CsCu3O2 (space group P-3m1, trigonal); RS-DDH; computed lowest direct band-gap energy E_dir: 3.325 eV
Zn5S2Se2Te (space group R3m, rhombohedral), biaxially strained by -1.5% in the (10-10) plane; MACE-MPA-0 (machine-learned potential); ΔE vs. the undeformed cell: 3.364 meV atom⁻¹; direction-averaged in-plane stress σip (positive for tension): -1.543 GPa
As5P3 (space group P3m1, trigonal); HSE06+D3(BJ); bulk modulus: 34 GPa
IrRhPt10 (space group C2/m, monoclinic), biaxially strained by +3% in the (001) plane; DFT-PBEsol; lowest Γ-point phonon frequency excluding acoustic modes (imaginary reported as negative): 79.40 cm^-1
Cd3Ag3Al2 (space group P-62m, hexagonal); DFT (LDA) (remark: doubtful: it includes the strain energy of another functional's geometry); formation energy: 0.1 eV/atom
ZrNi2Si2 (space group I4/mmm, tetragonal); DFT (r2SCAN); ρ(300 K): 12 micro-ohm cm
TaAlB4 (space group P6/mmm, hexagonal); MS-PBEl; formation energy: -0.4 eV/atom
MgRuGa (space group I4mm, tetragonal); DFT (LDA); density of electronic states g(E) within roughly 0.2 eV on either side of the Fermi level: 0.492 states/eV per atom; mean Fermi velocity ⟨vF⟩: 4.118 10⁵ m/s
Ti2MoPt (space group Fm-3m, cubic), using the Hf2MoPt cell parameters; DFT-PBEsol; lowest Γ-point phonon frequency excluding acoustic modes (imaginary reported as negative): 125.6 cm^-1
Sr2CuCoSi2 (space group P-4m2, tetragonal); DFT-PBEsol; density of electronic states g(E) within roughly 0.2 eV on either side of the Fermi level: 0.663 states/eV per atom; spin polarization near the Fermi level: -4.56 %; Hill-averaged shear modulus GH: 21.59 GPa; Hill-averaged Young's modulus: 51.62 GPa; c11: 98.03 GPa; c12: 2.42 GPa
L21 ZrNi2Ga; HISS+SOC; atomic volume: 14 Å³ per atom [expt.: volume 14.21 Å³/atom (diffraction)]
rocksaline MgMoN2, biaxially strained by +1.5% in the (10-10) plane; r²SCAN+D3(BJ) (remark: without LO-TO splitting); maximum zone-center phonon frequency (no LO-TO splitting): 782 cm^-1
Rb4I3BrF4 (space group Amm2, orthorhombic), +1% axial strain in the [001] direction; WC; ΔE vs. the undeformed cell: 0.539 meV atom⁻¹; uniaxial tensile stress (negative in compression): 0.599 GPa
BeCu2SnTe4 (space group I-42m, tetragonal); r²SCAN+rVV10; formation energy: -0.2 eV/atom
SrB2C2 (space group I4/mcm); SG4; c44: 62.19 GPa; maximum zone-centre vibrational frequency of the computational cell: 1267 cm^-1; isotropic Poisson ratio (VRH): 0.210; aggregate compressional wave velocity VP: 8.324 km/s; transverse sound velocity vt of the polycrystalline aggregate: 5.042 km/s; θD^el: 733.0 K
Ga2AlP2As (space group I-4m2, tetragonal); GFN1-xTB (tight binding); Hill-averaged shear modulus GH: 35.27 GPa; Hill-averaged Young's modulus: 89.66 GPa; c11: 119.5 GPa; c12: 28.95 GPa; c13: 48.83 GPa; c33: 95.18 GPa
Ca3Mg3N4 (space group C2, monoclinic); DFT (r2SCAN) (remark: doubtful: the cell and its end members may not have kept one structure); E_mix (ref. Ca3N2 and Mg3N2, both R-3c): 78.40 meV atom⁻¹
Cu3Ir4Pb2 (space group P-3m1, trigonal); MACE-MPA-0 (machine-learned potential); lowest Γ-point phonon frequency excluding acoustic modes (imaginary reported as negative): 25.03 cm^-1
ScIn2N3 (space group Imm2, orthorhombic); DFT (r2SCAN); atomic volume: 15 Å³ per atom
Mo2PtNi (space group Pmm2, orthorhombic); DFT (r2SCAN); ρ(300 K): 20 micro-ohm cm
Heusler MnCo2Ti (space group Fm-3m, cubic), using the MnCo2Sn cell parameters; DFT (r2SCAN) (remark: doubtful; without LO-TO splitting); maximum zone-center phonon frequency (no LO-TO splitting): 238 cm^-1
Ta7WN8 (space group P-3m1, trigonal); DFT (r2SCAN); density of electronic states g(E) within roughly 0.4 eV on either side of the Fermi level: 0.293 states/eV per atom; maximum zone-centre vibrational frequency of the computational cell: 613.9 cm^-1; E_mix (ref. WN and TaN, both P63mc): -7.339 meV atom⁻¹
SiSn (space group P63mc, hexagonal), 4 GPa; LAK; computed lowest direct band-gap energy E_dir: 0.877 eV
Cu2In (space group Fd-3m, cubic); WC; atomic volume: 14 Å³ per atom